DFT results

r2SCAN+SOC run on Ba2AuP (R3m) (remark: doubtful: it includes the strain energy of another functional's geometry) finished: energy of formation = -1.00 eV/atom
r2SCAN meta-GGA run on TmPt3 (Pm-3m) finished: energy of formation = -0.93 eV/atom; vs experimental value: formation enthalpy -364 kJ/mol (give or take 0.022, by direct synthesis calorimetry)
DFT (PBEsol) run on Bi2HfOS5Sr (P1) finished: energy of formation = -1.28 eV/atom
HSE06 hybrid DFT run on YFeGe (yttrium iron germanide) (I4/mmm) (remark: doubtful: it includes the strain energy of another functional's geometry) finished: energy of formation = -0.39 eV/atom
HSE06 hybrid DFT run on BaPt2As2 (barium platinum arsenide) (I4/mmm) (remark: doubtful: it includes the strain energy of another functional's geometry) finished: energy of formation = -0.91 eV/atom
r2SCAN+D3(BJ) run on Ag2HgSe2SiTe2 (Aem2) (remark: doubtful: it includes the strain energy of another functional's geometry) finished: energy of formation = -0.20 eV/atom
optPBE-vdW run on Ti2TaMoS8 (Imm2) (remark: doubtful: it includes the strain energy of another functional's geometry) finished: energy of formation = -1.20 eV/atom
r2SCAN+SOC run on La3P2 (lanthanum phosphide) (R-3m) (remark: doubtful: it includes the strain energy of another functional's geometry) finished: energy of formation = -1.41 eV/atom
HSE06 hybrid DFT run on BaPd2GaSb (barium palladium gallium antimonide) (P4/nmm) (remark: doubtful: it includes the strain energy of another functional's geometry) finished: energy of formation = -0.88 eV/atom
r2SCAN meta-GGA run on Ba2NSbZn (P2_1/m) finished: energy of formation = -0.92 eV/atom
r2SCAN meta-GGA run on intermetallic MnAl2Ga (P4_2/mnm) (remark: doubtful: it includes the strain energy of another functional's geometry) finished: energy of formation = -0.15 eV/atom
r2SCAN+SOC run on AlGaGe4Sb2 (I-4) (remark: doubtful: it includes the strain energy of another functional's geometry) finished: energy of formation = 0.00 eV/atom
rVV10 run on TaW2S6 (tantalum tungsten sulfide) (Cm) finished: energy of formation = -0.98 eV/atom
DFT (PBEsol) run on TaMoAs2 (tantalum molybdenum arsenide) (P-3m1) finished: energy of formation = -0.38 eV/atom
r2SCAN+SOC run on CdCu2S4Si (I-42m) finished: energy of formation = -0.66 eV/atom
r2SCAN meta-GGA run on intermetallic Ba2Sr6Ca (C2/m) finished: energy of formation = 0.02 eV/atom
DFT-LDA run on intermetallic Mg6ZnInGa (P-62c) finished: energy of formation = -0.12 eV/atom
DFT (PBEsol) run on ordered Sn3Te0.5Se1.5S2 (P1) finished: energy of formation = -0.37 eV/atom
HSE06 hybrid DFT run on La6InGe2 (lanthanum indium germanide) (P-62m) finished: energy of formation = -0.63 eV/atom
DFT-LDA run on CrISe (P2_1/m), isolated sheet, 1-layer (remark: doubtful: it includes the strain energy of another functional's geometry) finished: energy of formation = -0.53 eV/atom
MACE-MPA-0+D3(BJ) (machine-learned potential) run on ordered Mg0.25Cd0.75Te0.75Se0.25 (R3m) finished: energy of formation = -0.52 eV/atom
rMS-RPBEl run on C3Hf5N3Zr (Amm2) (remark: doubtful: it includes the strain energy of another functional's geometry) finished: energy of formation = -1.37 eV/atom
rev-vdW-DF2 run on niobium ditelluride (P6_3/mmc) (remark: doubtful: it includes the strain energy of another functional's geometry) finished: energy of formation = -0.44 eV/atom
SG4 run on CdZn2S3 (cadmium zinc sulfide) (P31m) (remark: doubtful: it includes the strain energy of another functional's geometry) finished: energy of formation = -0.66 eV/atom